RhCuAl in P-3m1, trigonal
functional: r2SCAN+SOC
calculated band gap: 0.00 eV

SrMn2Sn2 in I4/mmm, tetragonal
functional: HSE06
calculated band gap: 0.00 eV

La2PdSn in P4/mmm, tetragonal
functional: PBEsol
calculated band gap: 0.00 eV

ordered AgNiAs0.5P0.5 in P4mm, tetragonal, with the lattice vectors of Rh2Ni2AsP
functional: AM05
calculated band gap: 0.00 eV

Ga4AlInN4SbP in Cm
functional: HSE06
calculated band gap: 0.00 eV

Mo3W2Ru in P4/mmm, tetragonal
functional: TPSS
calculated band gap: 0.00 eV

BaCa2Mg in P4/mmm, tetragonal
functional: HISS+SOC
calculated band gap: 0.00 eV

BaZnCd in C2/m, monoclinic
functional: HISS
calculated band gap: 0.00 eV

ordered BaHf0.75Zr0.25O3 in P4/mmm, tetragonal
functional: HSE06
calculated band gap: 4.85 eV

MoVTe4 in P-6m2, -1.5% uniaxial strain along [1-100]
functional: B3LYP
remark: doubtful
calculated band gap: 0.99 eV

La2TeSeH2 in P-6m2, hexagonal, with the lattice vectors of Lu2TeSeH2
functional: HSE06
calculated band gap: 2.29 eV

HfSiO4 in P63mc, on the lattice of TiSiO4
functional: DD-RSH-CAM
calculated band gap: 9.60 eV
measured: unstrained HfSiO4 (amorphous): band gap 6.0 eV

LiSc2TaO6 in R3, rhombohedral, under biaxial strain of +0.75% in the (0001) plane
functional: QSGW
calculated band gap: 7.65 eV

Ta2AlCo5 in C222, orthorhombic
functional: optB86b-vdW
calculated band gap: 0.00 eV

KAg2PS4 in I-42m
functional: PBEsol+D3(BJ)
calculated band gap: 1.07 eV
measured: band gap 2.92 eV (powder, optical absorption edge)

H in P6_3/mmc, hexagonal, external pressure of 1 GPa
functional: r2SCAN+D3(BJ)
remark: doubtful: two programs disagree under rVV10
calculated band gap: 8.15 eV
measured: H2 (solid, P63/mmc): optical gap 10.9 eV (electronic excitation threshold at zero pressure)

CoB in I41/amd
functional: TM
calculated band gap: 0.00 eV
measured: CoB (Pnma): band gap 0 eV (a metal, no gap)

ordered PbS0.25Se0.5Te0.25 in P2/m, monoclinic
functional: HSE06
calculated band gap: 0.59 eV

Mg2ZnCd3Se2Te4 in C2
functional: r2SCAN
calculated band gap: 1.53 eV

half-Heusler ScPdSb in F-43m
functional: r2SCAN+SOC
calculated band gap: 0.29 eV
measured: band gap 0.23 eV

Y2CuZnAs2O2 in P-4m2, tetragonal, under biaxial strain of +1.6% in the (110) plane
functional: HSE06
calculated band gap: 0.00 eV

Sn2Pb5Si in P3m1, trigonal
functional: MS2
calculated band gap: 0.00 eV

ordered Sn0.25Si0.75 in Imm2, orthorhombic, uniaxial strain ε = -0.8% along [001]
functional: HSE06
calculated band gap: 0.67 eV

LaHg3Al in I4mm
functional: rMS-RPBEl
calculated band gap: 0.00 eV

Cs2CaI4 in I4/mmm, +1.6% biaxial strain in the (001) plane, other dimensions held
functional: DD-r2SCANH
calculated band gap: 6.24 eV

CrSnO2 in P63/mmc, +1.5% biaxial strain in the (11-20) plane
functional: r2SCAN
calculated band gap: 0.00 eV

Ti2VSn in P4/mmm, tetragonal, with the lattice vectors of Ti2TaSn
functional: LDA
calculated band gap: 0.00 eV

MoTi3C2Si2 in Pmm2, orthorhombic
functional: PBEsol
calculated band gap: 0.00 eV

LiYSSe in R3m, rhombohedral
functional: revPBE0
calculated band gap: 3.40 eV

MgHgS2 in R-3m
functional: HSE06
calculated band gap: 2.61 eV

ZnBeSe2 in I-42d, tetragonal, shear strain of +4.5% between the [110] and [001] directions
functional: PBEsol
calculated band gap: 2.33 eV

AlBN2 in R3m, rhombohedral, external pressure of 5 GPa
functional: PBEsol
calculated band gap: 2.74 eV